Relaxed structures from a DFT study of 2H-MoSe2 (P63/mmc) with F on 6.25% of the Se sites (2.0×10²¹ cm⁻³); bulk layered crystal, periodic array of neutral dopants, at the undoped r2SCAN+rVV10 lattice

They can include metastable forms, forms that only their symmetry keeps from distorting, and reference structures, such as a clean host or a free molecule. Many lattices were held, and may come from another functional.

A doped cell (1 F, 8 Mo and 15 Se atoms, net moment 1 μB), relaxed in r2SCAN+rVV10 on the undoped crystal's lattice:
24
Lattice="3.3053 -5.725 0 -6.6107 0 0 0 0 -13.0926" pbc="T T T"
Se -1.651 -4.77 -11.455
Se 1.651 -4.77 -11.455
Se -3.305 -1.907 -11.457
Se 0 -1.91 -11.454
Mo -3.305 -3.817 -9.799
Mo 0 -3.818 -9.792
Mo -4.958 -0.953 -9.794
Mo -1.653 -0.953 -9.794
Se -1.657 -4.769 -8.133
Se 1.657 -4.769 -8.133
Se -3.305 -1.912 -8.135
Se 0 -1.908 -8.134
Se 0 -3.826 -4.947
Se -4.94 -0.99 -4.946
Se -1.67 -0.99 -4.946
F -3.305 -4.13 -4.612
Mo -1.699 -4.776 -3.31
Mo 1.699 -4.776 -3.31
Mo 0 -1.912 -3.295
Mo -3.305 -1.826 -3.2
Se 0 -3.857 -1.675
Se -3.305 -3.77 -1.635
Se -4.983 -0.899 -1.603
Se -1.628 -0.899 -1.603

A doped cell (Mo8Se15F, net moment 1 μB), relaxed in r2SCAN+rVV10 on the undoped crystal's lattice:
{"group": "P3m1", "cell": {"a": 6.611, "c": 13.093}, "sites": [["F", "1b", "1/3", "2/3", 0.346], ["Mo", "1a", 0, 0, 0.2512], ["Mo", "1b", "1/3", "2/3", 0.7482], ["Mo", "3d", 0.3334, 0.1667, 0.7479], ["Mo", "3d", 0.5, 0.0001, 0.251], ["Se", "1a", 0, 0, 0.6211], ["Se", "1a", 0, 0, 0.8748], ["Se", "1b", "1/3", "2/3", 0.1237], ["Se", "3d", 0.0006, 0.5003, 0.6211], ["Se", "3d", 0.3326, 0.1663, 0.3784], ["Se", "3d", 0.3379, 0.169, 0.1254], ["Se", "3d", 0.5001, 0.0002, 0.8749]]}
